[r2SCAN] trigonal Cd3MgSTe3 (P3m1, No. 156): E_form = -0.72 eV per atom
[SevenNet-l3i5 (machine-learned potential)] Sn4SiGe3 (Pmm2): volume per atom = 28.8 Å^3/atom
[HSE06] chalcopyrite silver selenogallate (I-42d, No. 122), +2.4% uniaxial strain along [110], other dimensions held: minimum optical phonon frequency ω_min at the Γ point (imaginary modes negative) = 32.30 cm-1
[LAK] Nb2PdC (R-3m): near-Fermi-level density of states (DOS, window half-width ≈ 0.2 eV) = 0.650 states/eV per atom, Fermi velocity averaged over the Fermi surface = 4.319 10⁵ m/s
[LDA] Sn3Ge2S10 (P-3m1), on the lattice of Sn3Ge2Se10: near-Fermi-level density of states (DOS, window half-width ≈ 0.4 eV) = 0.223 states/eV per atom
[GFN1-xTB (tight binding)] tetragonal SnSi3 (P-4m2, No. 115): volume per atom = 24.1 Å^3/atom
[HSE06] orthorhombic Cd2HgMgSe4 (Pmm2, No. 25): volume per atom = 28.4 Å^3/atom
[WC] tetragonal ZrTiAl2 (P4/mmm, No. 123): near-Fermi-level density of states (DOS, window half-width ≈ 0.4 eV) = 0.816 states/eV per atom
[PBE0] RuPSe (P21/c): calculated VBM–CBM gap = 1.46 eV
[r2SCAN] chalcopyrite AgAlS2 (I-42d), -2% uniaxial strain along [001]: unit cell dimension a = 5.776 angstrom, c lattice constant = 10.14 angstrom, density = 3.908 g/cc, mean distance to the closest neighbouring atom = 2.334 angstrom, minimum distance from S to its nearest neighbors = 2.256 angstrom, longest S bond length in the first coordination shell = 2.569 angstrom [lab value: unstrained AgAlS2 (chalcopyrite, I-42d): a = 5.707, c = 10.28 Å (298 K), density = 3.94 g/cm³]
[DSH] monoclinic SbS2 (C2, No. 5), on the lattice of AsS2: calculated lowest direct band-gap energy E_dir = 1.723 eV
[SG4] tetragonal SrB2C2 (I4/mcm, No. 140) (remark: doubtful: the gap is so narrow that the bands may be inverted): hole effective mass (harmonic mean over directions) = 0.502 m₀
[r2SCAN] Au2InSnBiSb (P-4m2): volume per atom = 26.1 Å^3/atom
[PBEsol] CrB-type tantalum monoboride, +1.6% biaxial strain in the (001) plane (remark: without LO-TO splitting): maximum zone-center phonon frequency (no LO-TO splitting) = 643 cm-1
[LAK] orthorhombic InAl3P3Sb (Pmm2, No. 25) (remark: doubtful: it includes the strain energy of another functional's geometry): E_form = -0.49 eV per atom
[PBEsol] trigonal La4Sc2O9 (P-3m1, No. 164): E_form = -3.39 eV per atom
[BLYP] LiBaAs (P63/mmc): calculated VBM–CBM gap = 1.05 eV
[r2SCAN-L] tetragonal Pd4CuGaP (P4/mmm, No. 123): volume per atom = 14.7 Å^3/atom
[PBEsol] spinel trihafnium tetranitride: volume per atom = 13.0 Å^3/atom [lab value: Hf3N4 (I-43d): volume = 10.75 Å³/atom (diffraction)]
[OFR2] monoclinic Zr4BiAs3Se4 (Cm, No. 8): near-Fermi-level density of states (DOS, window half-width ≈ 0.4 eV) = 0.219 states/eV per atom
[LDA] orthorhombic WMo (Cmme, No. 67): near-Fermi-level density of states (DOS, window half-width ≈ 0.2 eV) = 0.570 states/eV per atom, Fermi velocity averaged over the Fermi surface = 7.106 10⁵ m/s
[LDA] TaPt (P4/mmm): minimum optical phonon frequency ω_min at the Γ point (imaginary modes negative) = 121.4 cm-1
[PBEsol] cubic MnCo3 (Pm-3m, No. 221): minimum optical phonon frequency ω_min at the Γ point (imaginary modes negative) = 231.4 cm-1
[PBEsol] tetragonal InAlN2 (P-4m2, No. 115) (remark: doubtful): static k value = 11.0